Cl5MoORb2 (I4mm, no. 107), -1% biaxial strain in the (110) plane
functional: PBEsol
volume per atom: 26.3 Å³/atom

CuMnZr2 (P4/mmm, no. 123), P4/mmm order with 33% unlike pairs
functional: PBEsol
volume per atom: 16.2 Å³/atom

Ge2O6Sn (P-31m, no. 162)
functional: PBEsol
volume per atom: 10.2 Å³/atom

Ga3In8 (C2/m, no. 12)
functional: PBEsol
volume per atom: 23.2 Å³/atom

Ga2Ru2Sr (I4/mmm, no. 139)
functional: MACE-MPA-0 (machine-learned potential)
volume per atom: 20.3 Å³/atom

Al2Cu2S6Zn (P1, no. 1)
functional: r²SCAN
volume per atom: 19.7 Å³/atom

fct iron platinum, at 4 GPa
functional: PBEsol
volume per atom: 13.2 Å³/atom
experimental value: FePt (P4/mmm) at ambient pressure: volume = 13.70 Å³/atom (diffraction)

AuCuBi2O2Se2 (P-4m2)
functional: PBEsol
volume per atom: 17.7 Å³/atom

BaSrPbF6 (Imm2)
functional: PBEsol
volume per atom: 17.5 Å³/atom

NiO2Rb3 (P42/mnm, no. 136), spins ferromagnetic
functional: r²SCAN
volume per atom: 24.1 Å³/atom

ZnS (P63mc), at 10 GPa
functional: Stillinger-Weber (force field)
volume per atom: 18.4 Å³/atom
experimental value: ZnS (16-layer polytype, P63mc) at ambient pressure: volume = 19.78 Å³/atom (diffraction)

BeMg3S2Te2 (R3m, no. 160)
functional: optB88-vdW
volume per atom: 25.4 Å³/atom

Np2Pt2In (P4/mbm)
functional: LDA
remark: not the ground state
volume per atom: 20.7 Å³/atom

carbon dioxide-III (Cmce, no. 64), -2.4% uniaxial strain along [100]
functional: rev-vdW-DF2
volume per atom: 14.1 Å³/atom
experimental value: unstrained CO2 (Pa-3): volume = 14.82 Å³/atom (150 K, diffraction)

NiAs-type IrSn (P63/mmc)
functional: OFR2
volume per atom: 19.2 Å³/atom
experimental value: volume = 19.05 Å³/atom (diffraction)

Fe2In (P-3m1, no. 164)
functional: HSE06
volume per atom: 15.3 Å³/atom

GePb4S5 (I4, no. 79), -0.8% biaxial strain in the (001) plane
functional: PBEsol
volume per atom: 24.3 Å³/atom

AgC2Zr3 (P63/mmc, no. 194)
functional: PBEsol
volume per atom: 15.5 Å³/atom

AlNi (C2/m, no. 12), +3% biaxial strain in the (001) plane
functional: MACE-MPA-0 (machine-learned potential)
volume per atom: 13.6 Å³/atom
experimental value: unstrained AlNi (Pm-3m): volume = 11.96 Å³/atom (diffraction)

Ba3O9Ti2Zr (Amm2, no. 38)
functional: PET-OMAD-S (machine-learned potential)
volume per atom: 13.2 Å³/atom

BaPb4Sr (P2/m, no. 10)
functional: PBEsol
volume per atom: 35.2 Å³/atom

Ag5Pd4 (Immm, no. 71)
functional: r²SCAN
volume per atom: 16.1 Å³/atom

Bi2Li2Th (P-3m1, no. 164)
functional: TM
volume per atom: 27.5 Å³/atom

AsFO (P21, no. 4)
functional: SevenNet-0+D3(BJ) (machine-learned potential)
volume per atom: 16.9 Å³/atom

C6H8O4 (P1, no. 1), at 2 GPa
functional: rVV10
volume per atom: 8.0 Å³/atom
experimental value: C6H8O4 (P1) at ambient pressure: volume = 9.21 Å³/atom (293 K, diffraction)

MgLaNi2Sb2 (P-3m1)
functional: r²SCAN
volume per atom: 20.2 Å³/atom

AsS2Sb2 (C2/m, no. 12)
functional: r2SCAN+D3(BJ)
volume per atom: 24.4 Å³/atom
experimental value: volume = 24.04 Å³/atom (diffraction)

Lu5SSe4 (I4/mmm, no. 139)
functional: r2SCAN+D3(BJ)
volume per atom: 21.2 Å³/atom

1:2 ordered perovskite barium magnesium tantalate, at 3 GPa
functional: HISS
volume per atom: 13.3 Å³/atom
experimental value: Ba3MgTa2O9 (P-3m1) at ambient pressure: volume = 13.65 Å³/atom (diffraction)

Pt2Se3Te3Ti (P31m, no. 157)
functional: rev-vdW-DF2
volume per atom: 24.0 Å³/atom

AlGa3Li4O8 (P1, no. 1)
functional: r²SCAN
volume per atom: 10.6 Å³/atom

In3Ga2P5 (P4/mmm)
functional: MS1
volume per atom: 20.7 Å³/atom